Q: What does r²SCAN+SOC give for orthorhombic VRh5 (Cmmm) (remark: doubtful: it includes the strain energy of another functional's geometry)?
A: The E_form is -0.29 eV per atom.

Task: estimate the PBEsol result for SrFe2Se4 (I4/m).
Answer: V/N 21.2 A^3/atom

Q: What does r2SCAN give for a slab model of the (100) surface of Sc2Ni2In (~7 Å thick, indexed on the ordered crystal's axes, outermost Ni replaced by Cu)?
A: The work function φ is 3.62 eV.

Q: What does r²SCAN+D3(BJ) give for orthorhombic Ca2MgTe3 (Immm)?
A: The theoretical energy band gap is 2.09 eV.

Q: What does r²SCAN+rVV10 give for tetragonal Pd6CuAs (I4/mmm)?
A: The V/N is 14.3 A^3/atom.

Task: estimate the PBEsol result for a neutral C vacancy (VC) in tetragonal Al4CN2O (I-42m) (40 atoms/cell).
Answer: net spin magnetic moment per cell 2 μ_B and maximum spin magnetic moment on a single atom 0.067 μ_B

Q: What does MS1 give for Sn substituting for Pb (SnPb) in cubic SrYPb6 (Fm-3m) (substitution level 1/24) (remark: doubtful)?
A: The electronic density of states near the Fermi level (within about 0.4 eV) is 0.430 states/eV per atom.

Task: estimate the r2SCAN result for ZrNiGa (P-62m).
Answer: electronic density of states near the Fermi level (within about 0.2 eV) 0.334 states/eV per atom

Q: What does HSE06 give for Sb substituting for Pb (SbPb) (site 2 of 2) in monoclinic PbTiO3 (C2/c) (substitution level 1/8) (remark: doubtful: it includes the strain energy of another functional's geometry)?
A: The substitution energy is 2.07 eV.

Q: What does HSE06 give for Mo substituting for Zr in Zr3Au2Al (Fd-3m) (1 in 12)?
A: The substitution energy is 1.29 eV.

Q: What does HISS give for trigonal Ga3AlP3Sb (P3m1)?
A: The theoretical largest eigenvalue gap in the neighborhood of the Fermi level is 0.455 eV and the theoretical occupied-unoccupied gap is 0.455 eV.

Task: estimate the HSE06+D3(BJ) result for Fe substituting for Hg (FeHg) in cinnabar (HgS) (P3_221) (substitution level 1/12).
Answer: theoretical largest eigenvalue gap in the neighborhood of the Fermi level 1.956 eV, theoretical occupied-unoccupied gap 1.956 eV, net spin magnetic moment per cell 4 μ_B and maximum spin magnetic moment on a single atom 3.558 μ_B
Experimentally, undoped HgS (hexagonal, P3121) has a band gap of 2.0 eV (300 K).

Task: estimate the HSE12s result for NpTe (Fm-3m) (remark: doubtful: the run may have ended in a false, metastable or unconverged electronic or spin state).
Answer: magnetic moment per atom 2.07 Bohr magnetons per atom

Q: What does r2SCAN give for the (11-20) surface of InGa4As2Sb3 (R3m) (4.3 Å film)?
A: The conduction band minimum below the vacuum level is 3.77 eV.

Q: What does HSE06+D3(BJ) give for a two-dimensional crystal of rhombohedral SnTe2 (R-3m) (2L)?
A: The theoretical energy band gap is 0.00 eV.

Q: What does DD-RSH-CAM give for In4GaAl2N7 (Cm)?
A: The theoretical largest eigenvalue gap in the neighborhood of the Fermi level is 1.940 eV and the theoretical occupied-unoccupied gap is 1.940 eV.

Q: What does LDA give for Mn substituting for Mo (MnMo) in tetragonal MoGe2 (substitution level 1/9)?
A: The electronic density of states near the Fermi level (within about 0.4 eV) is 0.318 states/eV per atom, the spin polarization near the Fermi level is 2.97 %, the net spin magnetic moment per cell is 1.959 μ_B and the maximum spin magnetic moment on a single atom is 2.401 μ_B.

Q: What does HSE06 give for tetragonal SnCdHg2S4 (I-4)?
A: The mass density is 5.687 g/cm³, the average distance from each atom to its closest neighbor is 2.597 angstrom, the cell parameter a is 6.053 angstrom, the cell length c is 12.12 angstrom, the mean interatomic distance between mercury and its 4 nearest neighbouring atoms is 2.579 angstrom and the mean interatomic distance between cadmium and its 4 nearest neighbouring atoms is 2.568 angstrom.

Task: estimate the HSE06 result for monoclinic Cs2TaVCl12 (P2/m).
Answer: theoretical energy band gap 2.26 eV

Q: What does MACE-MPA-0 (machine-learned potential) give for hexagonal Ti4InSbN2 (P-6m2)?
A: The lowest Γ-point phonon frequency excluding acoustic modes (imaginary reported as negative) is 66.70 1/cm.

Task: estimate the HSE06 result for the (11-20) surface plane of trigonal CsAgSnCl6 (P312) (13.6 Å thick film).
Answer: ionization energy 7.43 eV

Q: What does PBEsol give for Sr substituting for La (SrLa) (next to 2 S, 1 Sn and 3 Te) in triclinic La6Sn2Te3S (P-1) (substitution level 1/18)?
A: The substitution energy is 0.08 eV.

Q: What does LDA give for tetragonal CdZn3Se4 (P-4m2)?
A: The theoretical largest eigenvalue gap in the neighborhood of the Fermi level is 0.873 eV and the theoretical occupied-unoccupied gap is 0.873 eV.
As measured, CdZn3Se4 (alloy, F-43m) has a band gap of 2.46 eV (film, 15 K, photoluminescence).

Task: estimate the HISS result for the (110) surface of RbAgC2 (P4/mmm) (12.6 Å film).
Answer: conduction band minimum below the vacuum level 2.05 eV